DFT results

Formula	Space group	System	Functional	Remark	Result	experimental value
Sc5In2GaN8	Cm, No. 8	-0.75% [100] uniaxial strain	GGA-PBEsol	-	computed lowest direct bandgap 1.047 eV	-
Ce2AsO2	I4/mmm, No. 139	-	GGA-PBEsol	-	E_form -2.73 eV atom⁻¹	-
FeCoB2	Amm2	-2% uniaxial strain along [100]	SevenNet-0 (machine-learned potential)	-	total energy per atom referenced to zero strain 1.538 meV/atom; uniaxial stress σ (positive in tension) -2.830 GPa	-
defect chalcopyrite cadmium gallium telluride	-	-	GLLB-SC	-	computed lowest direct bandgap 1.979 eV	-
InGa3N3Sb	P3m1, No. 156	(0001) in-plane biaxial strain of +1%	GFN1-xTB (tight binding)	-	total energy per atom referenced to zero strain 2.050 meV/atom; half-trace of the in-plane stress tensor (compression negative) 1.988 GPa	-
TaVRe	Imma	-	r²SCAN	-	density of states within about 0.2 eV of the Fermi energy 0.771 states/eV per atom	-
MgGeZnO3	P3m1, No. 156	-	GGA-PBEsol	without LO-TO splitting	maximum zone-center phonon frequency (no LO-TO splitting) 539 cm^-1	-
rock salt calcium oxide	-	P = 0.5 GPa	HSE06+D3(BJ)	-	computed VBM–CBM gap 5.34 eV	CaO (Fm-3m) at ambient pressure: band gap = 7.0 eV
NaReO4	I41/a	-	LAK	doubtful: it includes the strain energy of another functional's geometry	E_form -2.05 eV atom⁻¹	formation enthalpy = -1057 kJ/mol (evaluated thermochemical data)
Ag2Mg2CS	P4mm, No. 99	-	WC	-	atomic volume 17.6 Å³/atom	-
Heusler LiPd2Ge	Fm-3m	-	LDA (VWN)	-	density of states within about 0.2 eV of the Fermi energy 0.446 states/eV per atom; mean Fermi speed 7.143 10⁵ m/s	-
In2Ga5P7	R3m, No. 160	under uniaxial strain of +4.5% in the [1-100] direction, other dimensions fixed	GGA-PBEsol	-	electron effective mass m* 0.08 m0	-
Al4SbAs3	P-43m	-	GGA-PBE	doubtful	average ε_∞ 10.66; n_∞ (orientational average) 3.266	-
Ag2ClF	P4/mmm, No. 123	-	GGA-PBEsol	doubtful: the gap is so narrow that the bands may be crossed or inverted	computed lowest direct bandgap 2.177 eV	-
CsPbBr2I	P4/mmm, No. 123	-0.8% [110] uniaxial strain	GGA-PBEsol	-	total energy per atom referenced to zero strain 0.178 meV/atom; uniaxial stress σ (positive in tension) -0.139 GPa	-
inverse spinel MgGa2O4	Imma	-1.6% uniaxial strain along [010]	GGA-PBE	-	electron effective mass m* 0.25 m0	-